Simulation summary

Within r2SCAN, Co2TaSi2 [I4/mmm] is found to have a ΔH$_{f}$ of -0.4 eV per atom.
cupric chloride [P2$_{1}$/c] was studied in PBEsol+SOC, where its largest atomic spin magnetic moment equals 0.492 Bohr magnetons and its largest orbital moment magnitude on any atom equals 0.057 Bohr magnetons. Experimentally, CuCl2 (C2/m) has an ordered moment of 0.5 μB (for Cu, at 2 K, by neutron diffraction, on a powder).
Within SevenNet-0 (machine-learned potential), AuSeO$_{3}$ [P2$_{1}$/m] is found to have an average volume per atom of 14 Å3/atom.
InSbP$_{2}$O$_{8}$ [C2/m] was studied in PBEsol, where its CBM effective mass equals 0.57 m_e.
Within PBEsol, Al$_{2}$Co$_{8}$MoW [P3m1] is found to have an average volume per atom of 11 Å3/atom.
Within r2SCAN, double perovskite PtZnLa$_{2}$O$_{6}$ is found to have a ΔH$_{f}$ of -2.5 eV per atom.
strontium aluminum niobate [P4/mmm] (uniaxial [001] strain of +2%) was studied in HSE06, where its calculated E$_{g}$ equals 1.9 eV.
zirconium molybdate [C2/m] (uniaxial [001] strain of +1.6%) was studied in TASK, where its calculated direct band gap equals 3.902 eV.
Within HSE03, Co3AuIn5Sn3 [Cm] is found to have a calculated E$_{g}$ of 0.0 eV.
Within evGW0@r²SCAN, rock-salt KBr [Fm-3m] is found to have a calculated E$_{g}$ of 7.7 eV. Measurements on it find a band gap of 7.4 eV.
AlAu$_{2}$LaO$_{4}$ [C2/m] was studied in PBEsol, where its average volume per atom equals 15 Å3/atom.
Within PBEsol, In2S2Se [I41md] is found to have an average volume per atom of 30 Å3/atom.